First-principles data

crystal	space group	case	functional	remark	mean atomic volume [A^3/atom]	measured
hexagonal NdIr3B2	P6/mmm	+2.4% [11-20] uniaxial strain	MACE-MPA-0 (machine-learned potential)	-	14.0	-
trigonal ZrTaAlC	P3m1	-	MACE-MPA-0 (machine-learned potential)	-	15.7	-
wurtzite CdSe	P6_3mc	biaxial ε_∥ = -1.6%, (11-20) plane	PBEsol	-	27.9	unstrained CdSe (P63mc): volume = 28.05 Å³/atom (diffraction)
bct Sn	I4/mmm	initial space group: Immm	PBE	-	27.7	volume = 29.51 Å³/atom (diffraction)
trigonal ordered MgSe0.25Te0.75	P3m1	biaxial ε_∥ = +0.75%, (0001) plane	vdW-DF-cx	-	32.4	-
α-Fe	-	+2.4% [001] uniaxial strain	EAM (force field)	-	11.7	unstrained Fe (Im-3m): volume = 11.70 Å³/atom (8 K, diffraction)
monoclinic TaVO5	Cm	+4.5% [100] uniaxial strain	PBEsol	-	13.1	unstrained TaVO5 (Pnma): volume = 16.19 Å³/atom (diffraction)
Nb	-	-	SCAN	-	18.1	volume = 17.98 Å³/atom (diffraction)
rhombohedral GaAlO3	R3m	-	SCAN	-	9.5	-
rhombohedral Bi2Se3	R-3m	-	PET-OMat-S+D3(BJ) (machine-learned potential)	-	28.4	volume = 28.38 Å³/atom (diffraction)
orthorhombic Fe5Co3Ni2	Cmmm	biaxial ε_∥ = +2%, (001) plane	EAM (force field)	-	11.4	-
orthorhombic ordered Ni2Ge0.75Si0.25	Imm2	at a pressure of 6 GPa	MACE-MPA-0 (machine-learned potential)	-	11.3	-
orthorhombic ordered TiSi0.5Ge0.5	Pmmm	-2% [001] uniaxial strain	LDA	-	14.4	-
BaPbO2	Pma2	-	PBEsol	-	19.5	-
MnPbSTe	R3m	-	PBEsol	not the ground state	24.2	-
ScGa2AlO6	R3	-	LDA	-	9.6	-
orthorhombic BaSrZr2O6	Cmcm	-	PBE	-	14.7	-
monoclinic La2Mn3Ir3Ge4	P2/m	biaxial ε_∥ = +1.5%, (001) plane	PBEsol	-	17.1	-
monoclinic RbKLa2Te4	C2/m	+1% [001] uniaxial strain	MACE-MPA-0 (machine-learned potential)	-	41.2	-
Ge7C	Amm2	-	SevenNet-l3i5 (machine-learned potential)	-	20.7	-
hexagonal ScTi6W	P-6m2	-	LDA	-	16.4	-
orthorhombic NbMo	Cmmm	-	PW91	-	16.9	-
rhombohedral NiPd	R-3m	-	EAM (force field)	-	13.2	-
rhombohedral Ru2Pt	R32	-	vdW-DF	-	15.0	-
tetragonal ordered Ga0.5Al0.5P	P-4m2	at a pressure of 3 GPa	LDA	-	19.3	-
rhombohedral BaTiO3	R3m	biaxial ε_∥ = +4.5%, (0001) plane	PBEsol	-	13.9	unstrained BaTiO3 (R3m): volume = 12.84 Å³/atom (diffraction)
monoclinic TiVGe2Si2	C2	-	MACE-MPA-0 (machine-learned potential)	-	14.3	-
orthorhombic ordered W0.5Mo0.5N	Imm2	-	r2SCAN	-	10.1	-
tetragonal GeSb2Te4	I-4m2	at a pressure of 2 GPa	MACE-MPA-0 (machine-learned potential)	-	30.6	-
cubic NaScPd6O8	Pm-3	-	SevenNet-l3i5 (machine-learned potential)	-	12.1	-
Li2ScTaS4	P2/m	-1.5% uniaxial strain along [010]	PET-MAD-S 1.6 (machine-learned potential)	-	16.7	-
RuW2NbO8	Cmmm	-	PBEsol	-	11.0	-